{"compound": "Ba2LaRuO6", "space_group": "R-3", "method": "HLE17", "remark": "not the ground state", "maximum local spin moment [μ_B]": 2.125, "measured": "Ba2LaRuO6 (P-1): ordered moment 1.96 μB (powder, for Ru, neutron diffraction)"}
{"compound": "Zr2AlC", "space_group": "R3m", "method": "GGA-PBEsol", "minimum optical phonon frequency ω_min at the Γ point (imaginary modes negative) [cm^-1]": 156.1}
{"compound": "SnGe7Si4", "space_group": "P1", "method": "r²SCAN", "minimum optical phonon frequency ω_min at the Γ point (imaginary modes negative) [cm^-1]": 68.07}
{"compound": "TiVW6", "space_group": "P4/mmm", "method": "HSE", "remark": "doubtful: it includes the strain energy of another functional's geometry", "E_form [eV atom⁻¹]": -0.06}
{"compound": "barium nitride", "space_group": "R-3c", "method": "optB88-vdW", "computed energy band gap [eV]": 0.00}
{"compound": "Cs2HgGeSe4", "space_group": "I-42m", "system": "-1.2% uniaxial strain along [110]", "method": "r²SCAN", "atomic volume [Å³/atom]": 33.1}
{"compound": "TaWMoSi6", "space_group": "Fmm2", "method": "r²SCAN", "electron-phonon coupling strength λ": 0.241, "electronic mean free path at room temperature [nm]": 11.36}
{"compound": "WC-type niobium mononitride", "method": "HSE", "remark": "without LO-TO splitting", "ω_max(Γ) [cm^-1]": 562}
{"compound": "Ba2SrCu3O6", "space_group": "C2/m", "system": "(100) in-plane biaxial strain of +1.6%", "method": "r²SCAN", "energy difference ΔE with respect to the unstrained lattice [meV per atom]": 5.281, "average in-plane normal stress (+ tensile, − compressive) [GPa]": 3.578}
{"compound": "BaSrPtGa", "space_group": "R3m", "method": "GGA-PBEsol", "product of resistivity and electron mean free path, averaged over directions [10⁻¹⁶ Ω m²]": 19.40, "(ρλ)_ab [10⁻¹⁶ Ω m²]": 16.91, "VRH Poisson's ratio": 0.336, "polycrystalline longitudinal sound velocity [km/s]": 2.278, "polycrystalline shear wave velocity [km/s]": 1.132, "Debye temperature from elastic constants [K]": 116.2}
{"compound": "AgAuO2", "space_group": "Cmcm", "method": "HSE", "density ρ [g/cm³]": 8.676, "mean nearest-neighbour (NN) spacing [angstrom]": 2.115, "lattice constant a [angstrom]": 3.822, "unit-cell edge length b [angstrom]": 11.42, "c-axis length [angstrom]": 5.908, "mean Ag-site bond distance (CN = 6) [angstrom]": 2.577}
{"compound": "Fe2Ga2S5", "space_group": "P-3m1", "method": "r²SCAN", "remark": "not the ground state", "maximum local spin moment [μ_B]": 3.543}
{"compound": "Ti2VZn", "space_group": "P4/mmm", "method": "r²SCAN", "E_form [eV atom⁻¹]": -0.10}
{"compound": "MgZn3S3Se", "space_group": "Cm", "method": "BEEF-vdW", "E_form [eV atom⁻¹]": -0.99}
{"compound": "ZrPt2", "space_group": "Immm", "method": "GGA-PBEsol", "electronic density of states near the Fermi level (within about 0.2 eV) [states/eV per atom]": 0.604, "mean Fermi velocity ⟨vF⟩ [10⁵ m/s]": 3.752, "GH [GPa]": 46.74, "E_Hill [GPa]": 130.4, "VRH Poisson's ratio": 0.395}
{"compound": "YFe2Ga2C", "space_group": "P4/mmm", "method": "GGA-PBEsol", "remark": "without LO-TO splitting", "ω_max(Γ) [cm^-1]": 554}